First-principles data

crystal  space group  system  measured  method  remark  result
hexagonal Ga₃Co₂Zr₃  P6̄2m, No. 189  -  -  PET-OMat-S (machine-learned potential)  -  ΔEf -0.5 eV/atom
cubic hafnium silicate (HfSiO₄)  F4̄3m, No. 216  uniaxial strain ∥ [110]: +2.4%  unstrained HfSiO4 (amorphous): band gap = 6.0 eV  AM05  -  theoretical E_gap 5.3 eV
Cr2ZnN  P63/mmc  -  -  PET-OMat-S (machine-learned potential)  doubtful: it relaxed to a cell whose proportions differ from the given one's by over 8%  ΔEf -0.2 eV/atom
tetragonal AlRu₂Ti₃  P4/mmm, No. 123  -  -  PBEsol  -  DOS near EF (about ±0.2 eV) 0.687 states/eV per atom; G_Hill 82.32 GPa; aggregate Young's modulus Y (VRH) 214.2 GPa; elastic tensor component C11 318.5 GPa; elastic tensor component C12 104.1 GPa; elastic tensor component C13 148.3 GPa
rhombohedral Te₃P₄  R3̄m, No. 166  -  -  HSE06+D3(BJ)  -  theoretical E_gap 0.0 eV
CS2  P42/mnm  at 2 GPa  -  LDA  -  volume 20 Å3/atom
orthorhombic TlZr₅  Cmmm, No. 65  -  -  AM05  doubtful: it includes the strain energy of another functional's geometry  ΔEf -0.1 eV/atom
CaIrO3-type iron(III) oxide  -  (010) biaxial strain, ε = -2.4%  unstrained Fe2O3 (R-3c): volume = 10.09 Å³/atom (diffraction)  rigid-ion Morse (force field)  -  volume 9 Å3/atom
HfPtO4  Cmmm  started as P2/m  -  vdW-DF-cx  doubtful: it includes the strain energy of another functional's geometry  E − E(I41md) -23.48 meV atom⁻¹
MgHg6S7  R3m  -  -  r2SCAN  doubtful: the gap is so narrow that the bands may be crossed or inverted  theoretical smallest valence-to-conduction band gap at the same k-point 0.121 eV
K2MoBr5I  I4mm  -  -  r2SCAN  -  volume 34 Å3/atom
C14N2H6SeS  P1  at 6 GPa  -  rVV10  doubtful: the cell isn't fully relaxed; without LO-TO splitting  highest-frequency Γ mode without LO–TO splitting 3229 1/cm
gamma-InSe  R3m  +1.2% biaxial strain in the (10-10) plane  unstrained InSe (γ, R3m): band gap = 1.25 eV (single crystal, 298 K, PL peak energy, exfoliated multilayer flake about 20 nm thick, photoluminescence)  r2SCAN+D3(BJ)  -  theoretical E_gap 0.8 eV
FeCu2Ga  Fm-3m  at 6 GPa  -  r2SCAN  -  volume 12 Å3/atom
LiRhSi2O6  R3  -  -  CHGNet 0.3.0 (machine-learned potential)  -  elastic tensor component C44 78.38 GPa; Hill-averaged Poisson ratio 0.297; longitudinal wave velocity of the polycrystalline aggregate 7.758 km s⁻¹; polycrystalline shear wave velocity 4.172 km s⁻¹; elastic-constant Debye temperature TD 676.6 K
trigonal PtTiSe₂Te₂  P3m1, No. 156  uniaxial strain ∥ [11̄00]: +1.5%  -  rev-vdW-DF2  -  volume 24 Å3/atom
monoclinic Ti₂FeTe₄  C2/m, No. 12  -  -  HSEsol+SOC  -  DOS near EF (about ±0.2 eV) 0.491 states/eV per atom
trigonal Bi₂Cd  P3̄m1, No. 164  -  -  HSE06  -  theoretical E_gap 0.0 eV
C10H6Cl2N2S2  P-1  at 4 GPa  -  r2SCAN+D3(BJ)-ATM  -  hole effective mass (harmonic mean over directions) 3.280 m_0
MgCu4P2  R-3m  -2% uniaxial strain along [11-20]  -  r2SCAN  -  DOS near EF (about ±0.2 eV) 0.131 states/eV per atom; energy relative to the unstrained structure 1.137 meV atom⁻¹; uniaxial stress σ (positive in tension) -1.114 GPa
C20H10N2  P-1  at 4 GPa  -  HSE06+D3  doubtful: the cell isn't fully relaxed  theoretical E_gap 1.3 eV
Ti3NbC2N2  R-3m  -  -  SOGGA  -  volume 10 Å3/atom
Ge2STe  R3m  +0.75% biaxial strain in the (0001) plane  -  optB88-vdW  -  theoretical smallest valence-to-conduction band gap at the same k-point 0.865 eV
rhombohedral rubidium niobate (RbNbO₃)  R3m, No. 160  -  -  MN15  -  theoretical E_gap 5.8 eV
tetragonal PtGdSi  I4₁md, No. 109  -  -  PBEsol  -  volume 20 Å3/atom
trigonal Zn₂Cu₂Ca₃P₄  P3̄m1, No. 164  -  -  HSE06  -  theoretical smallest valence-to-conduction band gap at the same k-point 1.135 eV
rhombohedral ScCaS₂  R3̄m, No. 166  -  -  HSE06  -  elastic-constant Debye temperature TD 519.2 K
tetragonal Rh₂CrMg  P4/mmm, No. 123  -  -  HSE06  -  net magnetization 0.7 μB per atom
C4H8CuN2O4  P21/c  at 6 GPa  -  rVV10  -  net magnetization 0.1 μB per atom
orthorhombic TiMg₂SiN₄  Pmn2₁, No. 31  +1.5% equibiaxial strain in (001), other strain components zero  -  HSE06+BSE  -  lowest direct exciton binding energy 0.630 eV; refractive index at 589 nm including excitonic effects 2.423
MnFe8Pt2Pd  Amm2  -  -  r2SCAN  not the ground state; doubtful: the cells may differ in a second way, such as a distortion that only some of them made, so their differences needn't come from the stated change  DOS near EF (about ±0.4 eV) 0.726 states/eV per atom
orthorhombic Fe₆TaTi₅  Immm, No. 71  -  -  PBEsol  -  theoretical E_gap 0.0 eV